First-principles data

alpha-titanium, +2.25% uniaxial strain along [0001] by r²SCAN => density of states within about 0.2 eV of the Fermi energy 0.915 states/eV per atom, mean carrier speed at the Fermi energy 3.058 10⁵ m/s, E_strained − E_unstrained 3.858 meV/atom, axial stress under uniaxial loading (tensile positive) 3.432 GPa
iron carbide (Pnma, #62), -0.75% biaxial strain in the (100) plane by PBEsol => lattice parameter a 4.980 Å, b lattice parameter 6.611 Å, lattice parameter c 4.359 Å, crystal density 8.310 g/cm^3, average nearest-neighbor distance 1.946 Å, d_min(Fe–first shell) 1.935 Å [experiment: Fe3C (cementite, ferromagnetic, Pnma): a = 5.088, b = 6.751, c = 4.52 Å (powder, 300 K, Pnma setting, energy-dispersive synchrotron XRD, on the paper's own axes); unstrained Fe3C (cementite, Pnma): density 7.694 g/cm³]
orthorhombic perovskite BTO, +0.5% biaxial strain in the (001) plane by PBEsol => theoretical smallest direct gap 2.886 eV [experiment: unstrained BaTiO3 (P4mm): smallest direct gap 3.05 eV (298 K, optical absorption)]
Ti3Ag (Pm-3m), -1% biaxial strain in the (001) plane by PET-OMat-S (machine-learned potential) => cell volume per atom 17 Å³ per atom [experiment: unstrained Ti3Ag (P4/mmm): volume 17.31 Å³/atom (diffraction)]
TaCrAlC (P-3m1, #164), at 15 GPa by r²SCAN => density of states within about 0.2 eV of the Fermi energy 0.337 states/eV per atom
InTiAs2 (P3m1, #156) by PBE => density of states within about 0.2 eV of the Fermi energy 0.697 states/eV per atom, mean carrier speed at the Fermi energy 1.830 10⁵ m/s, DOS spin polarization near EF 48.31 %, largest on-site spin moment 0.598 μB
Mg4ZrSnO8 (P2/m, #10), +1.5% biaxial strain in the (001) plane by PBEsol (remark: doubtful) => hole eff. mass (directional harmonic avg.) 1.251 m_e
w-BN (P63mc), +1% biaxial strain in the (0001) plane by LDA => theoretical band-gap energy 5.0 eV [experiment: unstrained BN (phase not stated): band gap 5.8 eV (298 K)]
HfTi3O8 (P-4m2, #115) by r²SCAN => cell volume per atom 10 Å³ per atom
Ni3Sn2Sb2 (Cm, #8), -2% biaxial strain in the (001) plane by SevenNet-0 (machine-learned potential) => cell volume per atom 18 Å³ per atom
C49 HfSi2 (Cmcm) by PBEsol => crystal density 8.187 g/cm^3, average nearest-neighbor distance 2.553 Å, lattice parameter a 3.650 Å, b lattice parameter 14.35 Å, lattice parameter c 3.636 Å, d_min(Hf–any atom) 2.672 Å [experiment: density 8.03 g/cm³ (theoretical density), a = 3.677, b = 14.55, c = 3.649 Å (X-ray diffraction, on the paper's own axes)]
RhSn (P63/mmc, #194) by PBE => cell volume per atom 20 Å³ per atom [experiment: RhSn (P213): volume 16.92 Å³/atom (diffraction)]
Cd4PTe2Br (Pmm2, #25) by PET-OMat-S+D3(BJ) (machine-learned potential) => B0 32 GPa
1T-tin diselenide (P-3m1, #164), +1.5% uniaxial strain along [11-20] by PBE+D3(BJ) => lattice parameter a 3.847 Å, lattice parameter c 5.965 Å, crystal density 5.955 g/cm^3, average nearest-neighbor distance 2.725 Å, d_min(Sn–first shell) 2.725 Å, maximum first-shell Sn–neighbour separation r_max 2.744 Å [experiment: unstrained SnSe2 (P-3m1): a = 3.807, c = 6.128 Å (diffraction); unstrained SnSe2 (trigonal, P-3m1): density 6.01 g/cm³]
Pd5TlAs (P4/mmm, #123), -2% uniaxial strain along [100] by SCAN => density of states within about 0.2 eV of the Fermi energy 0.153 states/eV per atom
W2MoO9 (Cmmm, #65), +2% biaxial strain in the (001) plane by PET-MAD-S 1.6 (machine-learned potential) => E_strained − E_unstrained 15.44 meV/atom, direction-averaged in-plane stress σip (positive for tension) 8.051 GPa